Computed values

| Crystal | Symmetry | Theory | Remark | Result | experiment |
|---|---|---|---|---|---|
| Ra2NiPdH6 | I4/mmm, tetragonal | r2SCAN | - | position of the strongest Raman peak 1564 cm⁻¹; absolute Raman efficiency of the dominant line at wavenumbers greater than 50 cm⁻¹ 377676 10⁻⁹ per cm and steradian; total Raman scattering efficiency above 50 cm⁻¹ (excluding LO modes) 855221 10⁻⁹ per cm and steradian; area of the strongest Raman peak normalized to the total area above 50 cm⁻¹ (LO phonons omitted) 44 %; highest zone-centre vibrational wavenumber excluding the longitudinal-optical (LO) shift 1613 cm⁻¹ | - |
| K2ZnO2 | Ibam | r2SCAN | with a line 88% as strong at 249 cm⁻¹ | position of the strongest Raman peak 334 cm⁻¹ | - |
| CdSnS3 | R-3 | r²SCAN+rVV10 | - | position of the strongest Raman peak 336 cm⁻¹; absolute Raman efficiency of the dominant line at wavenumbers greater than 50 cm⁻¹ 3829.0 10⁻⁹ per cm and steradian; total Raman scattering efficiency above 50 cm⁻¹ (excluding LO modes) 6506.5 10⁻⁹ per cm and steradian; area of the strongest Raman peak normalized to the total area above 50 cm⁻¹ (LO phonons omitted) 59 %; highest zone-centre vibrational wavenumber excluding the longitudinal-optical (LO) shift 347 cm⁻¹ | - |
| YInS3 | R-3 | r²SCAN+rVV10 | with a line 91% as strong at 228 cm⁻¹ | position of the strongest Raman peak 340 cm⁻¹ | - |
| demicheleite-(Br) (BiSBr) | Pnma | r²SCAN+rVV10 | - | position of the strongest Raman peak 292 cm⁻¹; absolute Raman efficiency of the dominant line at wavenumbers greater than 50 cm⁻¹ 3215.3 10⁻⁹ per cm and steradian; total Raman scattering efficiency above 50 cm⁻¹ (excluding LO modes) 11615.7 10⁻⁹ per cm and steradian; area of the strongest Raman peak normalized to the total area above 50 cm⁻¹ (LO phonons omitted) 28 %; highest zone-centre vibrational wavenumber excluding the longitudinal-optical (LO) shift 297 cm⁻¹ | highest zone-centre phonon 287 cm⁻¹ (at room temperature, by Raman spectroscopy, on crystals) |
| antimony sulfobromide (SbSBr) | Pnma, orthorhombic | r²SCAN+rVV10 | - | position of the strongest Raman peak 50 cm⁻¹; absolute Raman efficiency of the dominant line at wavenumbers greater than 50 cm⁻¹ 5268.6 10⁻⁹ per cm and steradian; total Raman scattering efficiency above 50 cm⁻¹ (excluding LO modes) 18903.2 10⁻⁹ per cm and steradian; area of the strongest Raman peak normalized to the total area above 50 cm⁻¹ (LO phonons omitted) 28 % | - |
| LaAgSeCl2 | Cmcm, orthorhombic | r²SCAN+D4 | with a line 96% as strong at 189 cm⁻¹ | position of the strongest Raman peak 73 cm⁻¹ | - |